Calculated properties

antifluorite Mg2Ge (Fm-3m), at 1.5 GPa
functional: PBEsol
B0: 59 GPa
observed: Mg2Ge (Fm-3m) at ambient pressure: bulk modulus = 54.6 GPa (single crystal, from measured single-crystal elastic constants)

GaAl2NP2 (P3m1), -0.75% biaxial strain in the (0001) plane
functional: r²SCAN
average volume per atom: 17 Å3/atom

Ba4Se3O (Pm-3m)
functional: PBE
direction-averaged optical dielectric constant: 5.177
mean long-wavelength refractive index: 2.275
birefringence (ne − no): 0.000

Mo (Im-3m)
functional: r²SCAN
electron-phonon interaction constant lambda: 0.420
electron mean free path λ (300 K): 13.27 nm
observed: electron–phonon coupling constant = 0.41 (bcc, by McMillan's formula, Coulomb pseudopotential taken as 0.13)